compound	space group	system	theory	remark	calculated Eg (direct) [eV]	lab value
ordered Zr0.25Ti0.75O2	No. 115	biaxial ε∥ = -1.2%, (110) plane	HSE06	-	3.697	-
β-silicon nitride	No. 176	-	HSE06	-	6.023	Si3N4 (γ, spinel, Fd-3m): band gap = 5.05 eV (direct)
GeC5Si2	No. 8	-	LDA	-	1.763	-
HfZr2O6	No. 71	4.5 GPa	HSE06@PBE	-	5.633	-
NbFeSb	F-43m	+3% uniaxial strain along [001]	PBEsol	-	1.087	-
rock-salt sodium fluoride	No. 225	-	GW (G0W0@PBE)	-	10.84	band gap = 11.5 eV (approximate value)
YIn2N3	No. 15	biaxial ε∥ = -3%, (001) plane	PBE0@PBE	-	2.818	-
Ga2AlP3	No. 8	-	PBE0@PBE	-	2.979	-
Na2H8AsPO10	No. 6	6 GPa	r2SCAN	-	5.457	-
SnPbZr2O6	Pmm2	+0.75% uniaxial strain along [010]	HSE06@PBE	-	2.681	-
HgCdC2O6	No. 148	-	HSE06@PBE	-	3.893	-
titania(B)	-	-	B3LYP	-	4.710	TiO2 (anatase, I41/amd): smallest direct gap = 3.5 eV
SnS2 (tin(IV) sulfide)	No. 122	-	PBEsol	-	1.756	SnS2 (CdI2 type (C6), P-3m1): smallest direct gap = 2.88 eV (direct transition, optical absorption)
FeOF	Pmn21	-2.4% biaxial strain in the (001) plane	PBEsol	-	0.798	-
ordered Ge0.75Si0.25O2	No. 12	under +2.25% shear between [100] and [010]	PBEsol	-	2.240	-
Sr2CaMoO6	No. 225	8 GPa	HSE06	-	3.597	Sr2CaMoO6 (P21/c) at ambient pressure: band gap = 2.7 eV (powder, diffuse reflectance)
2H-WSe2	P63/mmc	-1% biaxial strain in the (0001) plane	optB88-vdW	-	1.565	unstrained WSe2 (2H, P63/mmc): smallest direct gap = 1.78 eV (single crystal, 117 K, A exciton series limit, n = 2 to 5, thickness above 200 nm, exciton absorption series)
HgZn2SeTe2	No. 156	biaxial ε∥ = +3%, (10-10) plane	r²SCANh	-	0.749	-
ordered InSe0.5S0.5	-	nanosheet	PBE0@PBE	-	3.355	-
MgSnN2 (magnesium tin nitride)	No. 156	same cell size and shape as MgGeN2	HSE06	-	1.506	unstrained MgSnN2 (alloy, Fm-3m): band gap = 2.3 eV
GaBP2	P3m1	+0.8% biaxial strain in the (0001) plane	LDA	-	0.926	-
PbSn4Se5	I4/mmm	-	HSE06	doubtful: the gap is so narrow that the bands may be crossed or inverted	0.136	-
strontium dicarbide-I	-	-	GW (G0W0@PBE)	-	4.400	-
CuAu-ordered InGaP2	P-4m2	+2% biaxial strain in the (001) plane, other dimensions held	GW (G0W0@PBE)	-	1.069	unstrained InGaP2 (alloy, F-43m): band gap = 1.9 eV (295 K)